Computed values

formula; symmetry; method; V/N [Å^3/atom]; measured
Nb2Ti2SrO6; #123; r²SCANh; 12.1; -
MgAg8As7Se16; #2; r²SCANh; 22.8; -
SnRhTa; #216; r²SCAN+rVV10; 19.3; -
K2ZnGe2O6; C2221; r²SCAN+rVV10; 15.1; -
CdIn4Sb4Se; R3m; DFT (r2SCAN); 34.1; -
Fe23O25; #2; r²SCAN+U; 10.3; -
WC-type VN; -; DFT (r2SCAN); 8.5; VN (Fm-3m): volume 8.77 Å³/atom (diffraction)
Mn3Pd12Ga; P4mm; DFT (r2SCAN); 14.8; -
MAX-phase GaNb2C; -; r²SCAN+rVV10; 14.3; -
CaAu2In; Fm-3m; r²SCAN+rVV10; 20.9; -
δ-NiIn; Pm-3m; DFT (r2SCAN); 15.1; -
GaAlP2; P-4m2; DFT (r2SCAN); 20.4; -
Mn4MgSr7Sb4O24; #1; DFT (r2SCAN); 12.4; -
Zn3Ni2Gd; #191; DFT (r2SCAN); 15.2; -
InAg2Ce Heusler compound; -; DFT (r2SCAN); 22.7; volume 22.45 Å³/atom (diffraction)
MgZnTeSe; R3m; HSE06+D3; 26.5; -